First-principles data

crystal & symmetry & system & theory & volume [Å³ per atom] & experimental value \\
\hline
Pb$_{2}$TiHfO$_{6}$ & P4/mmm, No. 123 & - & SevenNet-l3i5+D3(BJ) (machine-learned potential) & 13.3 & - \\
Ga4Al3As7 & Cm & Cm order with 48% unlike pairs & GFN1-xTB (tight binding) & 23.0 & - \\
hafnium tetrachloride & P2/c, No. 13 & (001)-plane biaxial strain: -1.5% & PET-OMat-S+D3(BJ) (machine-learned potential) & 26.9 & unstrained HfCl4 (P2/c): volume 27.35 Å³/atom (diffraction) \\
WSiC$_{2}$ & Pmn2$_{1}$, No. 31 & (010)-plane biaxial strain: +2.25% & PBEsol & 11.8 & - \\